[GW (G0W0@r2SCAN)] Cu2Al2Se3S (space group C2, No. 5): calculated band-gap energy = 2.6 eV
[GW (G0W0@r2SCAN)] Cu2Nb8O21 (space group C2/m): calculated band-gap energy = 1.6 eV [experimental value: band gap 1.65 eV (powder, UV-vis diffuse reflectance)]
[GW (G0W0@r2SCAN)] Ag5SbS4 (space group Cmc21): calculated band-gap energy = 1.6 eV [experimental value: band gap 1.62 eV (stephanite, powder, diffuse reflectance spectroscopy)]
[HSE06 hybrid DFT] LiBaUTe3 (space group Cmcm, No. 63): calculated band-gap energy = 0.2 eV